Simulation summary

GaAgPt₂ in P4/mmm was studied in HSE06 (remark: without LO-TO splitting), where its highest-frequency Γ mode without LO–TO splitting equals 227 cm-1.

Within optB88-vdW, rhombohedral tungsten disulphide (-2.4% strain along [11̄00], no Poisson relaxation) is found to have a lowest optical phonon frequency at Γ (imaginary shown as negative) of 290.9 cm-1.

Within SevenNet-0 (machine-learned potential), CuNi₂Co in P4/mmm (remark: without LO-TO splitting) is found to have a highest-frequency Γ mode without LO–TO splitting of 263 cm-1.

Within r²SCAN+rVV10, 1T-GeS2 in P-3m1 is found to have a V/N of 19.7 Å^3/atom. As measured, GeS2 (I-42d) has a volume of 22.88 Å³/atom (diffraction).

Within optB88-vdW, InLaAl₂Si in I4mm is found to have an enthalpy of formation of -0.30 eV atom⁻¹.

γ-Nb₄N₃ was studied in r2SCAN, where its lattice constant a equals 4.396 angstrom, its length of lattice vector c equals 8.615 angstrom, its crystallographic density Dx equals 8.252 g cm⁻³ and its average nearest-neighbor distance equals 2.173 angstrom. Experimentally, Nb4N3 (I4/mmm) has a = 4.386, c = 8.683 Å (γ). Experimentally, NbN0.75 (alloy, tetragonal, I4/mmm) has a density of 8.32 g/cm³ (300 K, 42.9 at.% N).

Within PBEsol, Ni9InSb2 in P-3m1 is found to have a computed bandgap energy of 0.00 eV.

ScAlTa2O8 in Cmmm was studied in HSE06, where its enthalpy of formation equals -3.17 eV atom⁻¹.

GaInSTe in Pm ((001) in-plane biaxial strain of -1%) was studied in PBEsol, where its strain energy per atom equals 0.755 meV/atom and its average of the two in-plane principal stresses (tension taken as positive) equals -0.477 GPa.

Within PBEsol, In₃AlP₃Sb in Pm (-2.4% uniaxial deformation along [100]) is found to have a lowest optical phonon frequency at Γ (imaginary shown as negative) of 42.88 cm-1.

CrTiAg₂S₄ in P2/m (at the lattice parameters of Na₂TiCrS₄) was studied in PBEsol (remark: without LO-TO splitting), where its highest-frequency Γ mode without LO–TO splitting equals 331 cm-1.

In₂Na₂OSe₃ in C2 was studied in PBEsol, where its G_VRH equals 8.04 GPa, its E_Hill equals 21.95 GPa, its VRH Poisson's ratio equals 0.365, its isotropic aggregate VP equals 2.952 km s⁻¹ and its vt (polycrystal) equals 1.361 km s⁻¹.

VInO₂ in R3̄m (sheared by +4.5% between the [0001] and [11̄00] axes) was studied in HSE03, where its DOS near EF (about ±0.2 eV) equals 0.044 states/eV per atom, its spin polarization near the Fermi level equals -20.18 %, its largest atomic spin magnetic moment equals 1.666 μ_B, its strain energy per atom equals 3.441 meV/atom and its shear stress equals 1.838 GPa.

Within r2SCAN, VTiGe in Pmm2 is found to have a computed bandgap energy of 0.00 eV.

WCdBa₂O₆ in I4/m (at 4 GPa) was studied in HSE06+BSE, where its binding energy E_bind of the lowest momentum-direct exciton equals 1.003 eV, its lowest optically allowed excitonic transition energy equals 4.217 eV and its RI at 589 nm (incl. excitons) equals 2.258.

Within PET-MAD-S 1.6 (machine-learned potential), Nb₄N₅ in I4/m ((001) in-plane biaxial strain of -0.8%) is found to have a lowest optical phonon frequency at Γ (imaginary shown as negative) of 134.0 cm-1.

Within optB88-vdW, LuLaPS in R3m is found to have a V/N of 23.3 Å^3/atom.

Within HSE06, CdAg₂SiSe₄ in I4̄2m (remark: doubtful: it includes the strain energy of another functional's geometry) is found to have an enthalpy of formation of -0.47 eV atom⁻¹.

Within vdW-DF-cx, Mn2N in P63/mmc is found to have a DOS near EF (about ±0.2 eV) of 0.872 states/eV per atom.

Within PBEsol, InSr₂ in I4/mmm is found to have a DOS near EF (about ±0.2 eV) of 0.795 states/eV per atom, a Fermi-surface average of vF of 4.554 10⁵ m/s, a G_VRH of 12.83 GPa, an E_Hill of 31.84 GPa, a single-crystal elastic constant C11 of 37.25 GPa and a single-crystal elastic constant C12 of 14.69 GPa.

Within r2SCAN, CoFeCrSi in F4̄3m is found to have a lowest optical phonon frequency at Γ (imaginary shown as negative) of 273.1 cm-1.

Within PBEsol, HgBaNaAs in F4̄3m is found to have a G_VRH of 9.68 GPa, an E_Hill of 26.50 GPa, a single-crystal elastic constant C11 of 56.79 GPa, a single-crystal elastic constant C12 of 22.04 GPa and a single-crystal elastic constant C44 of 6.41 GPa.

Within PBEsol, Sn₈Au₂PdNi in I4/mmm is found to have a V/N of 22.9 Å^3/atom.

Rb2SnCl2Br4 in C2/m was studied in LAK (remark: doubtful: it includes the strain energy of another functional's geometry), where its enthalpy of formation equals -1.64 eV atom⁻¹.

LaZn4In in Cmmm was studied in r2SCAN, where its electron-phonon interaction constant lambda equals 0.321 and its electron mean free path (EMFP) at 300 K equals 11.33 nm.

MgCaSrTeO₆ in Cm was studied in HSE06, where its computed bandgap energy equals 4.79 eV.

WNb in Cmmm (at 7.5 GPa) was studied in r2SCAN, where its electron-phonon interaction constant lambda equals 0.284 and its electron mean free path (EMFP) at 300 K equals 16.09 nm.

Pb₅SrTe₆ in C2/m was studied in r2SCAN, where its V/N equals 35.5 Å^3/atom.

Within r²SCAN-L, Pt2Mo-type Ni₂Mo is found to have a V/N of 12.2 Å^3/atom.

Within HSE06, YSc2GaN4 in Pmm2 (remark: without LO-TO splitting) is found to have a highest-frequency Γ mode without LO–TO splitting of 648 cm-1.

Within WC, YHgOSe in C2 is found to have a V/N of 20.4 Å^3/atom.

Within RS-DDH, β-cristobalite SiO2 in I-42d (+3% uniaxial strain along [100], other dimensions held) is found to have a computed Eg (direct) of 10.05 eV. In experiments on unstrained SiO2 (P42/mnm), the optical gap is 8.75 eV (single crystal, 290 K, optical absorption threshold).